Calculated properties

ErCl3 (space group C2/m)
functional: r²SCAN+D3
heat of formation: -2.68 eV per atom
experiment: formation enthalpy = -229.1 kcal/mol (298 K)

CrOCl (space group Pmmn)
functional: vdW-DF-cx
compression modulus: 36 GPa
experiment: bulk modulus = 29 GPa (orthorhombic FeOCl-type layered ambient phase, single crystal, single-crystal x-ray diffraction in diamond anvil cell)

Cs3Cu2I5 (space group Pnma)
functional: DFT-HSE06
calculated band gap Eg: 3.71 eV
experiment: optical gap = 4.25 eV (as the lowest-energy peak, at 10 K, by photoluminescence excitation spectroscopy, on a single crystal)

AgGdGe (space group P-62m, no. 189)
functional: revPBE+D3
cell length a: 7.061 Å
lattice constant c: 4.198 Å
experiment: a = 7.154, c = 4.237 Å (single crystal, single-crystal X-ray diffraction)

AlB2-type B2V (space group P6/mmm, no. 191)
functional: DFT-HSE06
stiffness matrix element C33: 573 GPa
stiffness matrix element C44: 248 GPa
stiffness matrix element C66: 314 GPa

B3Cd4O10Y (space group Cm, no. 8)
functional: PBE+D3
cell length a: 7.957 Å
lattice parameter b: 15.804 Å
lattice constant c: 3.502 Å
lattice angle β: 99.96 deg

C14 Al2Zr (space group P6_3/mmc, no. 194)
functional: HSEsol
atomic volume: 17.3 Å³ per atom

rock-salt CHf (space group Fm-3m, no. 225)
functional: DFT (LDA)
G_iso: 198 GPa
Young's modulus of a randomly oriented polycrystal: 475 GPa
isotropic Poisson's ratio: 0.198
stiffness matrix element C11: 570 GPa
stiffness matrix element C12: 108 GPa
stiffness matrix element C13: 108 GPa
experiment: shear modulus = 179 GPa (rock salt), Young's modulus = 421 GPa (298 K), Poisson's ratio = 0.18 (298 K), C11 = 500 GPa (B1 NaCl, 298 K), C12 = 114 GPa (B1 NaCl, 298 K)

FeSi-type CrSi
functional: r²SCAN+rVV10
atomic volume: 12.2 Å³ per atom
experiment: volume = 12.33 Å³/atom (diffraction)

BaHgS2 (space group Pmc21), on the r2SCAN+rVV10 structure
functional: G0W0 from HSE06
calculated direct gap Eg^dir: 2.48 eV

EuSe2 (space group I4/mcm, no. 140)
functional: PBE+D3
atomic volume: 24.8 Å³ per atom

LaCoGe3 (space group I4mm)
functional: DFT-r2SCAN
atomisation energy per atom: 4.63 eV per atom

S3Zr (space group P2_1/m, no. 11)
functional: HSEsol
atomic volume: 20.8 Å³ per atom

pyrite-type PtSb2
functional: BLYP
stiffness matrix element C33: 168 GPa
stiffness matrix element C44: 35.5 GPa
stiffness matrix element C66: 35.5 GPa
experiment: C44 = 59 GPa (pyrite, single crystal, 298 K, ultrasonic pulse-echo)

hcp Cd
functional: r²SCANh
atomic volume: 21.7 Å³ per atom
experiment: volume = 21.59 Å³/atom (diffraction)

wurtzite AlN
functional: r²SCAN-L
heat of formation: -1.55 eV per atom
experiment: formation enthalpy = -318.6 kJ/mol (hexagonal)

SrB4O7 (space group Pmn21)
functional: MS2
cell length a: 10.708 Å
lattice parameter b: 4.419 Å
lattice constant c: 4.229 Å
experiment: a = 10.711, b = 4.427, c = 4.235 Å (diffraction, on the paper's own axes)

filled skutterudite CeOs4P12
functional: DFT-PBE
spin magnetic moment of Ce: 0.00 Bohr magnetons

Fe2Mo3O8 (space group P6_3mc, no. 186)
functional: r²SCAN+rVV10
heat of formation: -1.93 eV per atom

H3NaO6Se2 (space group P2_1/c, no. 14)
functional: HSE06+D3
calculated band gap Eg: 5.91 eV
experiment: optical gap = 4.9 eV (single crystal, 298 K, approximate value, optical absorption edge)

kesterite Cu2GeS4Zn (space group I-4, no. 82)
functional: DFT-PBEsol
cell length a: 5.268 Å
lattice constant c: 10.485 Å
experiment: a = 5.342, c = 10.51 Å (X-ray diffraction)

B3Cd4LuO10 (space group Cm, no. 8), at the r2SCAN geometry
functional: CAM-B3LYP
calculated band gap Eg: 6.91 eV

KSbSe2 (space group P-1, no. 2)
functional: PBE0
heat of formation: -0.78 eV per atom

N6Sr (space group Fddd, no. 70)
functional: DFT-PBE
atomic volume: 15.6 Å³ per atom